DFT results

crystal  symmetry  case  method  remark  result  lab value
orthorhombic NbIr  Pmma  Mo-for-Nb substitution (site 2 of 2), 1 in every 12 substituted  HISS  doubtful: the cell isn't fully relaxed  DOS within ~0.4 eV of EF 0.316 states/eV per atom  -
tetragonal Mg₂Y₂AgAu₃  I4mm  -  GGA-PBEsol  -  polycrystalline P-wave velocity 3.610 km s⁻¹; vt (polycrystal) 1.818 km s⁻¹; θD from elastic constants 223.3 K  -
cubic Na₂PdH₆  Fm-3m  (111) surface, 8.3-Å-thick slab  GGA-PBEsol  -  surface energy γ 0.19 J/m²  -
monoclinic Y₃RhNi  P2₁/m  -  PET-OMat-S (machine-learned potential)  -  atomic volume 23.1 Å^3/atom  -
Nb5Te4  I4/m  -  MACE-MPA-0 (machine-learned potential)  -  bulk modulus B0 96 GPa  -
rhombohedral Pd₄Ag  R-3m  -  HSE  -  DOS within ~0.2 eV of EF 1.016 states/eV per atom  -
hexagonal YGa₂  P6/mmm  -  SevenNet-0 (machine-learned potential)  -  atomic volume 21.2 Å^3/atom  volume 21.10 Å³/atom (diffraction)
trigonal FrRb₂Br₃  P-3m1  (10-10) surface, 4.3-Å-thick slab  HSE  -  conduction band minimum below the vacuum level 1.68 eV  -